DFT results

1. IrIn31Sb32 (P-43m): r2SCAN+rVV10 volume 34.4 Å³ per atom
2. AlSe (P63/mmc): HSE theoretical least direct gap 2.96 eV
3. Sn2Pb2La5 (Cmce): r2SCAN+rVV10 volume 33.7 Å³ per atom
4. Ba3Lu4O9 (R3): HSE theoretical least direct gap 5.03 eV; vs measured: band gap 5.64 eV (powder, diffuse reflectance)
5. Pt8Cr (I4/mmm): r²SCAN magnetic moment 0.25 μB per atom
6. Ni4YP2 (P4_2/mnm): r²SCAN bulk modulus 182 GPa
7. thortveitite-type Sc2Ge2O7 (C2/m): r²SCAN density 4.20 g/cm³, energy above competing phases 11 meV/atom, cohesive energy 6.01 eV/atom
8. Nb8ScCo7Sr16O48 (Fm-3m): HSE theoretical band gap 3.73 eV
9. Pd3NdSi2 (C2/m): r²SCAN (remark: 4f moments left out) magnetic moment 0.00 μB per atom
10. double perovskite LuBa2SbO6: r²SCAN electronic permittivity by r2SCAN 4.02
11. PtN (F-43m): r²SCAN theoretical band gap 0.00 eV
12. MgTi4N5 (Immm), (010) surface: r²SCAN adsorption energy of whole CH4 in r2SCAN -0.09 eV
13. Ca7Au(O2)8 (P1), (100) surface: GGA-PBEsol surface energy 0.48 J/m²
14. Zn4O3S (I-42m), (102)-oriented surface: r2SCAN+rVV10 ionization energy 6.19 eV
15. Zr2N (P42/mnm), (100) surface: the study of adsorption in HSE06 (starting from r2SCAN's structures) adsorption energy of Cl by HSE06 -3.45 eV
16. VTa8Tm7C16 (P-1): GGA-PBEsol density 12.29 g/cm³, energy above competing phases 40 meV/atom, states at Fermi level 0.23 per eV per atom